r2SCAN predicts that a (1 0 0)-oriented surface of Fe-Ni-Ga compound Fe₃Ni₄Ga in I4/mmm (7.1 Å film) has an electronic density of states near the Fermi level (within about 0.2 eV) of 0.744 states/eV per atom, an electron spin polarization in an energy window around EF of -57.55 % and a maximum atom-resolved spin moment of 3.230 μ_B. HSE06 predicts that the (110) surface of La2YNi in P4mm (9.8 Å film) has a WF of 2.78 eV. HSE06 predicts that a (1 0 0)-oriented surface of lanthanum monogermanide in Cmcm (6.8 Å film) has an electronic density of states near the Fermi level (within about 0.2 eV) of 0.701 states/eV per atom. r2SCAN predicts that AlGa₃PAs₂Sb in P1 has a hole effective mass (harmonic mean over directions) of 0.171 m0 and an alloy formation enthalpy from the I4̄ parent compounds Ga₄PAs₂Sb and Al₄PAs₂Sb of 2.834 meV atom⁻¹. PBEsol gives Mg₂SeS in Fmm2 a Debye temperature from elastic constants of 210.7 K. r2SCAN predicts that La3Au3Al4Ga2 in Cm has an average bond length from Ga to its 10 closest atoms of 2.978 Å and an average bond length from Al to its 10 closest atoms of 2.965 Å. PBEsol gives a substitutional As impurity at the Te site in lutetium silver telluride LuAgTe₂ in P3̄m1 (1 in 18) a ΔE_sub of 0.76 eV. HISS gives a (010)-oriented film of Ru-Cu-Al compound Ru₂CuAl₃ (about 12 Å thick ({110} on the underlying cubic axes), with Co for the outermost Ru) a calculated Eg of 0.00 eV. mBEEF predicts that cubic Laves phase HfCr₂ has an electronic density of states near the Fermi level (within about 0.4 eV) of 0.720 states/eV per atom. MACE-MPA-0 (machine-learned potential) gives the Mg-Y-Pd compound MgY₂Pd₃ in P4/mmm a bulk elastic modulus of 85 GPa. HSE06 gives Sc₂SbAsO₆ in Pm a ρ_calc of 4.321 g/cm³, a mean nearest-neighbor separation of 1.918 Å, an average bond length from As to its 3 closest atoms of 1.801 Å and an average bond length from Sb to its 3 closest atoms of 1.991 Å. PBEsol predicts that a substitutional Cl impurity at the O site in Bi₃Se₃O in P6₃/m (1 in 4) (remark: doubtful) has an electronic density of states near the Fermi level (within about 0.4 eV) of 0.289 states/eV per atom. r²SCAN+rVV10 gives lead cobalt tungstate in C2/m (remark: not the ground state) a maximum atom-resolved spin moment of 2.668 μ_B. MACE-MPA-0 (machine-learned potential) gives the (110) surface of PtNiAl2 in Fm-3m (10.5 Å film) a specific surface energy of 1.12 J/m². PBEsol gives Y2SiGeO7 in P43 a mean electronic dielectric constant ε∞ of 3.643, an orientationally averaged refractive index in the long-wavelength limit of 1.909 and an optical birefringence (extraordinary minus ordinary) of -0.017. r2SCAN predicts that a substitutional Ga impurity at the B site (6-fold site) in ruthenium boride Ru₂B₃ in P6₃/mmc (1 in 24) has a lattice parameter a of 2.933 Å, a lattice parameter c of 12.90 Å, a mean distance between the dopant and its 6 nearest neighbours of 2.333 Å and a ΔV/V (per-atom volumes) of 2.694 %. rVV10 gives HfZrVS6 in Cm a net spin moment of 0.11 Bohr magnetons per atom. HISS gives MgHg3Te4 in R3m a calculated largest gap near EF of 0.763 eV and a calculated E_LUMO − E_HOMO of 0.763 eV. r2SCAN gives a neutral Te vacancy (site 4 of 6) in HfZrPtTe6 in P3m1 (36-atom cell, from the pure elements) (remark: doubtful: it includes the strain energy of another functional's geometry) a formation energy E_f of 1.59 eV. vdW-DF-C09 predicts that a (1 1 0)-oriented surface of full-Heusler ZrNi₂In (8.8 Å film) has a calculated Eg of 0.00 eV. LAK gives the Nb-Rh-Ni compound NbRhNi₄ in F4̄3m an electronic density of states near the Fermi level (within about 0.4 eV) of 1.014 states/eV per atom. PBEsol gives a (0 1 0)-oriented surface of BaCF in C2/m (8.7 Å film) (remark: doubtful: the cell isn't fully relaxed) a valence band maximum below the vacuum level of 4.10 eV. r2SCAN gives a (1 1 0)-oriented surface of Nb-V compound Nb₅V in C2/m (9.2 Å film) a mean nearest-neighbor separation of 2.650 Å, an extent of the slab's atomic coordinates along the surface normal of 7.854 Å and a minimum nearest-neighbour distance of 2.589 Å. HSE12 predicts that Cu substituting for Mo (site 2 of 2) in β′-MoO3 in P21/c (1 in 8) (remark: doubtful) has a calculated largest gap near EF of 2.244 eV, a calculated E_LUMO − E_HOMO of 2.244 eV, a total spin magnetic moment of the cell of 3 μ_B and a maximum atom-resolved spin moment of 1.107 μ_B. In the lab, undoped MoO3 (orthorhombic alpha-MoO3, Pnma) shows a band gap of 3.2 eV. PET-OMAD-S (machine-learned potential) predicts that a neutral missing Ag atom (site 1 of 2) in silver tin telluride Ag₂SnTe₃ in Cc (36-atom cell, from the pure elements) has a formation energy E_f of 0.37 eV. PET-OMat-S (machine-learned potential) gives Co substituting for Pd in VPdNi4 in F-43m (1 in 4) a ΔE_sub of 0.85 eV. r2SCAN predicts that a (0 0 1)-oriented surface of platinum in Fm3̄m (9.8 Å film) has a specific surface energy of 2.08 J/m². In the lab, Pt (Fm-3m) shows a mean surface energy of 2.28 J/m² (solid at melting point). PBEsol+DMFT predicts that Ru₄Si₃Ge₃ in C222 has a calculated Eg of 0.24 eV. TPSS predicts that Ag₂Al₆AsP₃Te₄ in Fmm2 (remark: doubtful: it includes the strain energy of another functional's geometry) has an alloy formation enthalpy from the P4̄m2 parent compounds AgAl₃As₂Te₂ and AgAl₃P₂Te₂ of 0.946 meV atom⁻¹. HSE06 gives Ge substituting for As (site 3 of 4) in In2AlPAs2 in P3m1 (1 in 16) (remark: doubtful: a missing or small moment may come from starting with too little spin, or none) a total spin magnetic moment of the cell of 0.000 μ_B and a maximum atom-resolved spin moment of 0.000 μ_B. HSEsol predicts that the indium aluminum phosphide In₂Al₃P₅ in R3m has a calculated lowest direct band-gap energy E_dir of 2.331 eV. r2SCAN gives Bi substituting for Se in Mg2SeTe in R3m (1 in 16) a lattice parameter a of 4.410 Å, a lattice parameter c of 21.52 Å, a mean distance between the dopant and its 4 nearest neighbours of 2.885 Å and a ΔV/V (per-atom volumes) of 1.073 %.